[r2SCAN, from the optical spectrum] Sr3La4C14 [Immm]: free-carrier plasma frequency ω_p = 4.10 eV
[r2SCAN] Al3NiDy3Ge2 [P-62m]: bulk resistivity at room temperature = 44.0 μΩ cm
[r2SCAN] Nb2Ta4C5 [C2/m]: shear modulus = 179 GPa, Young's modulus = 440 GPa
[Meep, on r2SCAN+rVV10 with the gap of HSE06] Sb3AsO6 [P2_1]: WGP ER (λ = 193 nm) = 41.5 dB, wire-grid polarizer transmittance at 193 nm = 27 %
[PBEsol] AlSr2GeO6 [Fm-3m]: atomic volume = 10.9 Å³/atom
[r2SCAN] Nd3Li3Te2O12 [Ia-3d]: formation energy from the elements = -2.53 eV/atom
[HSE06, on the structure from r2SCAN+U, of the electrons alone, at long wavelengths] AlMn2Na5F12 [P2_1/c]: refr. index = 1.400, birefringence magnitude = 0.007
[r2SCAN] Sc4BiS2 [Cmcm]: magnetic moment = 0.00 Bohr magnetons per atom
[r2SCAN] Be2AsN3 [Imm2]: ρ_calc = 4.36 g/cm3, decomposition energy ΔE_d (compound minus competing phases) = 6 meV atom⁻¹, cohesive energy = 4.82 eV/atom
[r2SCAN+rVV10] AlNbO3 [P-6m2]: ρ_calc = 5.50 g/cm3, decomposition energy ΔE_d (compound minus competing phases) = 7 meV atom⁻¹, cohesive energy = 6.80 eV/atom
[r2SCAN] NiCoFe2 [Pmmm]: atomic volume = 11.4 Å³/atom
[r2SCAN] D019 Co3Pt [P63/mmc]: mean screening shift of the Pt 4f7/2 core level = 0.52 eV
[r2SCAN] Cu2Y16P8S7 [P-3m1]: reflectance contrast between polarisations at 633 nm = 1 points, mean interband contribution to Im ε between 800 and 2500 nm = 7.1, ⟨σ_abs⟩/V over the 700–1350 nm band for a small sphere in H₂O = 25.2 μm² per μm³, ⟨σ_abs⟩/V over the 400–700 nm band for a small sphere in H₂O = 13.3 μm² per μm³
[HSE06+D3] CsO2 (cesium superoxide) [Immm] (remark: the magnetic order is undecided): largest local moment = 0.31 μ_B, magnetic polarization J = 0.17 T, energetic preference for ferromagnetism over the lowest-lying alternative ordering = -0.1 meV per magnetic atom
[r2SCAN] Cu3NaS2 [R-3m]: high-frequency dielectric constant ε_∞ (r2SCAN) = 6.74
[r2SCAN] Re3CoIr [Cmcm]: formation energy from the elements = -0.11 eV/atom
[r2SCAN] LaNa3N [P4/nmm]: magnetic moment = 0.00 Bohr magnetons per atom
[r2SCAN] HBO2 [P1]: atomic volume = 6.9 Å³/atom; vs expt.: HBO2 (P21/c): volume = 8.88 Å³/atom (diffraction)
[r2SCANh] chalcopyrite AgGaS2 [I-42d]: ε_∞ = 5.80, wavenumber of the lowest optical phonon at the Γ point = 37 cm^-1, highest phonon frequency at Γ with the non-analytical term correction = 397 cm^-1; vs expt.: electronic permittivity = 5.7 (chalcopyrite)
[r2SCAN] Sc4MgLi2Ge2Si6O24 [P-1]: bulk modulus K = 78 GPa
[r2SCAN with the gap of HSE06, with independent particles] AlIrY2H12 [R3m], gap: HSE06, wavelength: 193, period: 100, width: 30, height: 150: film n at 193 nm = 2.21, imaginary part of the film's refractive index at 193 nm = 1.49
[r2SCAN+rVV10] Os2TaIn [Fm-3m]: formation energy from the elements = -0.15 eV/atom
[r2SCAN+rVV10] K10SnP4O16 [P1]: shear modulus = 11 GPa, Young's modulus = 29 GPa
[r2SCAN+rVV10] GaHf2Sb [P2_1], (100) surface: surface energy σ = 0.78 J/m²
[r2SCAN] PtFe3 [Immm]: ρ_calc = 11.67 g/cm3, decomposition energy ΔE_d (compound minus competing phases) = 32 meV atom⁻¹, cohesive energy = 5.09 eV/atom, Fermi-level density of states = 0.66 per eV per atom
[linear response in r2SCAN] ScV2MoC3H [R3m]: electron-phonon coupling constant λ = 1.01
[r2SCAN] CuNaSi [Pnma], (111) surface: workfunction = 2.69 eV
[r2SCAN, from the optical spectrum] CaMg4HgSi [P4/mmm]: free-carrier plasma frequency ω_p = 3.99 eV
[r2SCAN's bands fitted to HSE06's (with spin-orbit coupling)] Ge2Te3 [P1]: SOC-included HSE06 gap of the input bands = 1.52 eV
[r2SCAN] Nb4Zr4AgBa4K3O24 [P-43m], temperature: 300: lattice thermal conductivity along the most conductive direction at 300 K (BTE, r2SCAN) = 3.90 W/m·K, κ_L (avg., isotopically pure, 300 K, r2SCAN-BTE) = 3.94 W/m·K, Γ_4ph/Γ_total of heat-carrying phonons at 300 K (r2SCAN, BTE) = 16.6 %, r2SCAN BTE mean free path Λ_50 at 50% thermal conductivity accumulation at 300 K = 3.8 nm, κ_L along a at 300 K (BTE, r2SCAN) = 3.90 W/m·K, component of the lattice thermal conductivity tensor along b at 300 K (DFT-r2SCAN, BTE) = 3.90 W/m·K
[Boltzmann equation in r2SCAN+U, with Hg's mass set to 23] NiHgO2 [R-3m], temperature: 300, mass of: Hg, mass: 23.0 (remark: without scattering by spins): lattice thermal conductivity along the b axis at 300 K (BTE, r2SCAN+U) with the atomic mass of one element modified = 21.86 W/m·K, κ_L along c at 300 K (r2SCAN+U BTE, modified mass for one element) = 28.33 W/m·K
[r2SCAN] Ag6Y2O2Br7Cl [P4mm]: bulk modulus K = 41 GPa